Simulation summary

Ni2ZnAl (P4/mmm) by r²SCAN -> shear modulus 52.2 GPa, Young's modulus E 142 GPa, Poisson's ratio 0.36, mass per unit volume 7.47 g/cm³, bulk modulus 173 GPa, universal anisotropy index A^U 13
RhPdZn2 (No. 123) by r²SCAN -> shear modulus 76.1 GPa, Young's modulus E 200 GPa, Poisson's ratio 0.31, mass per unit volume 10.4 g/cm³, bulk modulus 180 GPa, universal anisotropy index A^U 0.54
CuGeP2 (No. 122) by r²SCAN -> shear modulus 23.5 GPa, Young's modulus E 65.0 GPa, Poisson's ratio 0.38, mass per unit volume 4.43 g/cm³, bulk modulus 92.8 GPa, universal anisotropy index A^U 3.6
CaCuP2O7 (No. 2) by r²SCAN -> shear modulus 38.5 GPa, Young's modulus E 96.4 GPa, Poisson's ratio 0.25, mass per unit volume 3.62 g/cm³, bulk modulus 57.1 GPa, universal anisotropy index A^U 2.2
Tl2TiO3 (No. 62) by r²SCAN -> shear modulus 14.8 GPa, Young's modulus E 37.2 GPa, Poisson's ratio 0.26, mass per unit volume 7.22 g/cm³, bulk modulus 25.6 GPa, universal anisotropy index A^U 0.32
YAg3Ti4O12 (No. 204) by r²SCAN -> shear modulus 90.3 GPa, Young's modulus E 237 GPa, Poisson's ratio 0.31, mass per unit volume 6.04 g/cm³, bulk modulus 213 GPa, universal anisotropy index A^U 0.05
Y2MgHfO6 (No. 14) by r²SCAN -> shear modulus 83.2 GPa, Young's modulus E 213 GPa, Poisson's ratio 0.28, mass per unit volume 6.54 g/cm³, bulk modulus 157 GPa, universal anisotropy index A^U 0.39
Ni5InSi (No. 123) by r²SCAN -> shear modulus 63.5 GPa, Young's modulus E 170 GPa, Poisson's ratio 0.34, mass per unit volume 8.35 g/cm³, bulk modulus 179 GPa, universal anisotropy index A^U 0.60
Cs2Li2TiS4 (No. 132) by r2SCAN+rVV10 -> shear modulus 14.5 GPa, Young's modulus E 36.2 GPa, Poisson's ratio 0.24, mass per unit volume 3.16 g/cm³, bulk modulus 23.4 GPa, universal anisotropy index A^U 0.21
Sc2V2O7 (No. 2) by r2SCAN+U -> shear modulus 54.4 GPa, Young's modulus E 146 GPa, Poisson's ratio 0.34, mass per unit volume 3.60 g/cm³, bulk modulus 150 GPa, universal anisotropy index A^U 0.50
BaSrAs6 (No. 8) by r2SCAN+rVV10 -> shear modulus 25.9 GPa, Young's modulus E 64.9 GPa, Poisson's ratio 0.25, mass per unit volume 5.33 g/cm³, bulk modulus 43.2 GPa, universal anisotropy index A^U 0.39
Zr4CoBi2 (No. 140) by r²SCAN -> shear modulus 50.7 GPa, Young's modulus E 127 GPa, Poisson's ratio 0.25, mass per unit volume 8.64 g/cm³, bulk modulus 84.8 GPa, universal anisotropy index A^U 0.08
CdSO4·H2O (No. 14) by r²SCAN -> shear modulus 20.5 GPa, Young's modulus E 52.7 GPa, Poisson's ratio 0.28, mass per unit volume 3.84 g/cm³, bulk modulus 35.9 GPa, universal anisotropy index A^U 1.5 [expt.: density 3.79 g/cm³ (monoclinic)]
CaPdPb (No. 62) by r²SCAN -> shear modulus 20.1 GPa, Young's modulus E 54.7 GPa, Poisson's ratio 0.36, mass per unit volume 8.23 g/cm³, bulk modulus 62.9 GPa, universal anisotropy index A^U 0.50
Zr2RhZn (No. 123) by r²SCAN -> shear modulus 35.9 GPa, Young's modulus E 99.1 GPa, Poisson's ratio 0.38, mass per unit volume 8.09 g/cm³, bulk modulus 140 GPa, universal anisotropy index A^U 0.31
Ca2YAgSe4 (No. 10) by r2SCAN+rVV10 -> shear modulus 31.0 GPa, Young's modulus E 79.5 GPa, Poisson's ratio 0.28, mass per unit volume 4.97 g/cm³, bulk modulus 60.8 GPa, universal anisotropy index A^U 0.34
Mg2ZnBN3 (P63/mmc) by r²SCAN -> shear modulus 44.8 GPa, Young's modulus E 119 GPa, Poisson's ratio 0.33, mass per unit volume 3.27 g/cm³, bulk modulus 119 GPa, universal anisotropy index A^U 1.2
olivine lithium cobalt phosphate by r2SCAN+U -> shear modulus 55.1 GPa, Young's modulus E 140 GPa, Poisson's ratio 0.27, mass per unit volume 3.77 g/cm³, bulk modulus 103 GPa, universal anisotropy index A^U 0.15 [expt.: Young's modulus 106 GPa (polycrystal, 98% dense, nanoindentation)]
TiP2O7 (Pa-3) by r²SCAN -> shear modulus 58.0 GPa, Young's modulus E 152 GPa, Poisson's ratio 0.31, mass per unit volume 2.73 g/cm³, bulk modulus 135 GPa, universal anisotropy index A^U 0.54 [expt.: TiP2O7 (cubic, Pa-3): density 3.106 g/cm³ (x-ray data)]
Sr3Al2Si2 (Immm) by r²SCAN -> shear modulus 34.0 GPa, Young's modulus E 81.8 GPa, Poisson's ratio 0.20, mass per unit volume 3.16 g/cm³, bulk modulus 45.4 GPa, universal anisotropy index A^U 0.18
YTiO3 (No. 9) by r2SCAN+U -> shear modulus 72.5 GPa, Young's modulus E 186 GPa, Poisson's ratio 0.29, mass per unit volume 4.81 g/cm³, bulk modulus 141 GPa, universal anisotropy index A^U 0.38 [expt.: YTiO3 (orthorhombic perovskite (GdFeO3 type), Pnma): bulk modulus 163 GPa (295 K, synchrotron powder XRD in diamond-anvil cell)]
LiTl2MoF6 (No. 225) by r2SCAN+U -> shear modulus 18.1 GPa, Young's modulus E 48.8 GPa, Poisson's ratio 0.34, mass per unit volume 7.11 g/cm³, bulk modulus 52.1 GPa, universal anisotropy index A^U 1.0
Ba3SrAg4 (No. 6) by r²SCAN -> shear modulus 12.1 GPa, Young's modulus E 31.3 GPa, Poisson's ratio 0.29, mass per unit volume 5.52 g/cm³, bulk modulus 24.5 GPa, universal anisotropy index A^U 0.24
Zr6RhIn (No. 148) by r²SCAN -> shear modulus 47.9 GPa, Young's modulus E 123 GPa, Poisson's ratio 0.29, mass per unit volume 7.40 g/cm³, bulk modulus 96.6 GPa, universal anisotropy index A^U 0.35